When a Te_Se center (site 1 of 2) in SeS2 (space group No. 1) (1 in 12) is calculated with PBEsol+D3(BJ), the calculated largest energy gap near the Fermi level is 1.242 eV and the calculated electronic gap between occupied and empty levels is 1.242 eV. When a Zn_Si center in chalcopyrite MgSiAs2 (1 in 10) is calculated with LDA, the calculated largest energy gap near the Fermi level is 1.042 eV and the calculated electronic gap between occupied and empty levels is 0.000 eV. As measured, undoped MgSiAs2 (I-42d) has a band gap of 1.83 eV. When a Ge_Sb center in Cs3SbTe3 (space group No. 160) (1 in 4) is calculated with PBE0, the calculated largest energy gap near the Fermi level is 1.786 eV, the calculated electronic gap between occupied and empty levels is 1.786 eV, the net μ_spin per cell is 1 μ_B and the max. atomic spin moment ms is 0.191 μ_B. We ran GW (G0W0@PBE) on a Be_S center in orthorhombic InS (1 in 16) (remark: doubtful) and found that its calculated largest energy gap near the Fermi level is 1.233 eV and its calculated electronic gap between occupied and empty levels is 1.233 eV. Experiment gives undoped InS (orthorhombic, Pnnm) a band gap of 2.07 eV (4.2 K). When LaOH (space group No. 166) is calculated with r2SCAN+D3(BJ), the calculated largest energy gap near the Fermi level is 3.409 eV and the calculated electronic gap between occupied and empty levels is 3.409 eV. We ran r2SCAN+D4 on a H_i^0 center in cubic BaF2 (24-atom cell) and found that its calculated largest energy gap near the Fermi level is 3.921 eV and its calculated electronic gap between occupied and empty levels is 3.921 eV. Experiment gives undoped BaF2 (cubic fluorite, Fm-3m) a band gap of 11.0 eV. We ran r²SCAN on Li2EuGeS4 (space group No. 121) and found that its calculated largest energy gap near the Fermi level is 0.340 eV and its calculated electronic gap between occupied and empty levels is 0.340 eV. Experiment gives it a band gap of 2.54 eV (tetragonal). We ran HSE06 on In5Al2PAs6 (space group No. 44) and found that its calculated largest energy gap near the Fermi level is 1.033 eV and its calculated electronic gap between occupied and empty levels is 1.033 eV. We ran HSE06+D3(BJ) on a P_Se center (site 1 of 2) in NbSe2Br2 (space group No. 12) (1 in 20) and found that its calculated largest energy gap near the Fermi level is 1.193 eV, its calculated electronic gap between occupied and empty levels is 1.193 eV, its net μ_spin per cell is 1 μ_B and its max. atomic spin moment ms is 0.380 μ_B. We ran PBEsol on CsCu3O2 (space group No. 164) and found that its calculated largest energy gap near the Fermi level is 1.471 eV and its calculated electronic gap between occupied and empty levels is 1.471 eV. We ran HISS on Lu substituting for Zr in La2Zr2O7 (space group Fd-3m) (1 in 8) (remark: doubtful: the cell isn't fully relaxed) and found that its calculated largest energy gap near the Fermi level is 5.493 eV, its calculated electronic gap between occupied and empty levels is 0.168 eV, its net μ_spin per cell is 1 μ_B and its max. atomic spin moment ms is 0.294 μ_B. When a V_O^0 center in Ca3CoMnO6 (space group No. 167) (44-atom cell) is calculated with HSE06, the calculated largest energy gap near the Fermi level is 1.890 eV, the calculated electronic gap between occupied and empty levels is 1.890 eV, the net μ_spin per cell is 24 μ_B and the max. atomic spin moment ms is 3.223 μ_B. Measurements on Ca3CoMnO6 (R-3c) find a band gap of 1.73 eV (film, UV-visible absorption).